DFT results

Compound, Symmetry, System, experimental value, Method, Remark, Result
NbFeBi, "F-43m, #216", in the NbFeSb lattice, -, DFT-PBEsol, -, largest single-site spin moment (m_max) 0.000 μ_B
GaAl₂NP₂, "P3m1, #156", biaxially strained by -1.5% in the (0001) plane, -, DFT-PBEsol, -, average volume per atom 16.5 Å3/atom
Si3NbN4, Pm-3m, -, -, DFT-r2SCAN, -, average volume per atom 10.0 Å3/atom
CsRbO₆Br₂, "R3m, #160", -, -, DFT-r2SCAN, -, hole effective mass (harmonic mean over directions) 2.142 m₀; alloy formation enthalpy from the R3m parent compounds RbO₃Br and CsO₃Br 4.692 meV per atom
B2AsSb, R3m, at 4 GPa, -, DFT (LDA), -, average volume per atom 15.0 Å3/atom
AlSb, -, uniaxial [110] strain of -1.5%, unstrained AlSb (F-43m): volume 28.86 Å³/atom (diffraction), DFT-PBE, -, average volume per atom 30.0 Å3/atom
RuTaAl₂, "I4/mmm, #139", in the TiTaAl₂ lattice, -, DFT-PBEsol, without LO-TO splitting, highest phonon wavenumber at q = 0 (without LO–TO splitting) 301 1/cm
NaCl-type LiBr, -, -, "bulk modulus 23.83 GPa (rock salt, 300 K, isothermal, from single-crystal elastic constants, ultrasonic pulse)", DFT-PBE, -, bulk modulus K 26 GPa